[DFT-PBEsol] InGaSe2, 2D sheet, εxx = +2%, other strain components zero, x ∥ shortest lattice vector (remark: doubtful): electron affinity = 4.56 eV
[MACE-MPA-0 (machine-learned potential)] wurtzite InN, -1.5% biaxial strain parallel to (0001) (remark: without LO-TO splitting): highest optical phonon frequency at Γ = 566 cm^-1 [experiment: InN (F-43m): highest zone-centre phonon 457 cm⁻¹ (film, Raman scattering)]
[DFT-PBEsol] CsLuCl4 (P42/nmc): cell volume per atom = 39.0 Å^3/atom
[DFT-r2SCAN] HfZr2TiO8 (C222), +3% biaxial strain in the (001) plane: lattice parameter along the a axis = 5.742 Å, lattice constant b = 10.72 Å, unit-cell parameter c = 5.378 Å, density ρ = 5.384 g/cm3, mean nearest-neighbour (NN) spacing = 2.021 Å, shortest center-to-vertex distance in the Ti coordination polyhedron = 1.971 Å
[DFT-PBEsol] MgNiCr4O8 (F-43m), +3.6% biaxial strain in the (111) plane, other dimensions held (remark: doubtful): DOS within ~0.4 eV of EF = 0.593 states/eV per atom, spin polarization P close to the Fermi level = 13.18 %, strain energy per atom = 31.06 meV per atom
[HSE06@PBE] Mg3Zn2CdO6 (Pm), uniaxial strain ∥ [010]: -0.8%: calculated band gap = 2.78 eV
[PBEsol0] SnCSi2O8 (C2), -2.25% biaxial strain parallel to (001) (remark: doubtful: it includes the strain energy of another functional's geometry): strain energy per atom = -1.828 meV per atom
[DFT-PBEsol] LaYTaNbO8 (P2): electron effective mass m* = 2.10 m_e
[DFT-PBE] Pb2BiNbO6 (Amm2): lowest optical phonon frequency at Γ (imaginary shown as negative) = 42.97 cm^-1
[MEAM (force field)] hcp Ti, +1.5% biaxial strain parallel to (0001): cell volume per atom = 17.9 Å^3/atom [experiment: unstrained Ti (P63/mmc): volume 17.66 Å³/atom (diffraction)]
[MS2] NaTaSeS (P-6m2): calculated band gap = 0.70 eV
[DFT-PBEsol] Pb2SnTiO6 (Amm2), +1% biaxial strain parallel to (001): lattice parameter along the a axis = 4.035 Å, lattice constant b = 8.045 Å, unit-cell parameter c = 8.122 Å, density ρ = 8.527 g/cm3, mean nearest-neighbour (NN) spacing = 2.052 Å, shortest center-to-vertex distance in the Ti coordination polyhedron = 1.797 Å
[rSCAN] Ba2SnTiO6 (P4/mmm), Pmmm initial structure: ΔE (vs. P4/mmm phase) = 0.00 meV per atom
[DFT-PBE] AuAg8In2Sb (Amm2), +1.6% biaxial strain parallel to (001): lattice parameter along the a axis = 4.253 Å, lattice constant b = 6.254 Å, unit-cell parameter c = 17.85 Å, density ρ = 9.873 g/cm3, mean nearest-neighbour (NN) spacing = 2.890 Å, shortest center-to-vertex distance in the Sb coordination polyhedron = 2.889 Å
[DFT-PBEsol] Mg2ZnO3 (P-3m1) (remark: without LO-TO splitting): highest optical phonon frequency at Γ = 615 cm^-1
[DFT-PBE] RuNi7Si4 (P-3m1), under 5 GPa: cell volume per atom = 11.0 Å^3/atom
[DFT-PBE] FeBr2, 2D sheet, lattice fixed to that of CuBr2 (remark: doubtful: it relaxed to a cell whose proportions differ from the given one's by over 8%): lowest optical phonon frequency at Γ (imaginary shown as negative) = 72.68 cm^-1
[DFT (LDA)] WMo3Se8 (P-6m2), +0.5% biaxial strain parallel to (0001): calculated band gap = 0.71 eV
[rigid-ion Morse (force field)] MgZnO2 (Pmn21): GH = 34.08 GPa, Hill-averaged Young's modulus = 94.22 GPa
[DFT-r2SCAN] MgCd3ZnTe5 (Cm), +2% biaxial strain parallel to (001): electron effective mass m* = 0.12 m_e
[DFT-r2SCAN] Ge2BiSb3Te8 (Pm), under +2.25% shear between [100] and [010]: calculated band gap = 0.00 eV
[DFT-PBE] monoclinic HfO2 (P21/c): calculated direct gap Eg,dir = 4.102 eV [experiment: smallest direct gap 5.61 eV (monoclinic, powder, 300 K, diffuse reflectance)]
[DFT-PBE] Al2Cu (P4/mmm): lattice parameter along the a axis = 4.125 Å, unit-cell parameter c = 2.883 Å, density ρ = 3.978 g/cm3, mean nearest-neighbour (NN) spacing = 2.516 Å [experiment: Al2Cu (C16, I4/mcm): density 4.357 g/cm³]
[DFT-r2SCAN] Hg6SeS2Te3 (P31m): cell volume per atom = 31.3 Å^3/atom